DFT results

| compound | symmetry | case | theory | remark | volume [Å³ per atom] | experiment |
|---|---|---|---|---|---|---|
| monoclinic Al10AgCu | C2/m | - | r²SCAN | - | 15.6 | - |
| Li2InGaSe4 | I-4 | - | PBEsol | - | 24.4 | - |
| Zr2Si | I4/mcm | +1.6% biaxial strain in the (001) plane | r²SCAN | - | 19.8 | unstrained Zr2Si (I4/mcm): volume 19.39 Å³/atom (diffraction) |
| rhombohedral In2BAl2N5 | R3m | - | r²SCAN | - | 11.5 | - |
| rhombohedral YKS2 | R-3m | - | SCAN | - | 25.7 | volume 25.54 Å³/atom (293 K, diffraction) |
| BaSrW2O8 | I-4 | - | r²SCAN | - | 15.8 | - |
| orthorhombic Co5Nb | Cmmm | - | r2SCAN+rVV10 | - | 11.6 | - |
| rhombohedral RhCe2 | R-3m | - | HSE06 | - | 23.1 | - |
| tetragonal PdLa2Mg2 | I4/mmm | under biaxial strain of +1.5% in the (001) plane | PET-MAD-S 1.6 (machine-learned potential) | - | 27.0 | - |
| tetragonal GaAg5Sr | I-4m2 | - | AM05 | - | 19.3 | - |
| cubic Mo4ZrTa | F-43m | - | HSE06 | - | 17.4 | - |
| tetragonal TiS2 | P42/mnm | under 6 GPa pressure | PET-MAD-S 1.6 (machine-learned potential) | - | 18.3 | TiS2 (C2/m) at ambient pressure: volume 39.12 Å³/atom (diffraction) |
| trigonal NbHfZrN3 | P3m1 | under biaxial strain of -0.75% in the (0001) plane | r²SCAN | - | 11.4 | - |
| tetragonal AuPtPd2 | P4/mmm | - | r2SCAN+rVV10 | - | 15.5 | - |
| YSi2 | P6/mmm | +3.6% uniaxial strain along [1-100] | HSE06 | - | 18.9 | unstrained YSi2 (P6/mmm): volume 17.53 Å³/atom (diffraction) |
| Ni3SnN | Pm-3m | +1.5% biaxial strain in the (111) plane | r²SCAN | - | 11.7 | - |
| tetragonal MoGe | P4/nmm | - | PET-OMAD-S (machine-learned potential) | - | 14.9 | - |
| tetragonal ordered Sr0.75Ca0.25Br2 | I4/mmm | - | SevenNet-0 (machine-learned potential) | - | 33.7 | - |
| monoclinic Sc3Se2O2 | C2/m | - | SevenNet-l3i5 (machine-learned potential) | - | 16.7 | - |
| tetragonal WFr2OCl5 | I4mm | under 2 GPa pressure | PET-MAD-S 1.6 (machine-learned potential) | - | 27.1 | - |
| orthorhombic Sc4As3Te | Cmmm | - | LDA | - | 20.4 | - |
| BaSrSb2O4Cl2 | Amm2 | - | LDA | - | 18.9 | - |
| KLa2NbO6 | C2/m | -1% biaxial strain in the (001) plane | HSEsol | - | 15.1 | - |
| monoclinic Sn5Si7 | Cm | under 1.5 GPa pressure | HSE06 | - | 26.7 | - |
| orthorhombic SnHfO4 | Cmmm | - | r²SCAN | - | 12.3 | - |
| orthorhombic Mo4CoNb | Cmm2 | under biaxial strain of +2.4% in the (001) plane | r²SCAN | - | 15.4 | - |
| tetragonal SnAlTi6 | P4/mmm | - | BEEF-vdW | - | 17.3 | - |
| tetragonal HgLi2I4 | I-42m | under 0.5 GPa pressure | r²SCAN | - | 35.9 | - |
| rhombohedral Al6Ni2W3Nb | R3m | - | r²SCAN | - | 13.9 | - |
| trigonal Ac2O3 | P-3m1 | under 8 GPa pressure | PBEsol+SOC | - | 16.6 | Ac2O3 (P-3m1) at ambient pressure: volume 18.16 Å³/atom (diffraction) |
| rhombohedral PtPdTiTe3Se3 | R3 | - | vdW-DF3-opt2 | doubtful: it relaxed to a cell whose proportions differ from the given one's by over 8% | 23.8 | - |
| MgVGe | P4/nmm | at 2 GPa | HSE06 | - | 16.2 | - |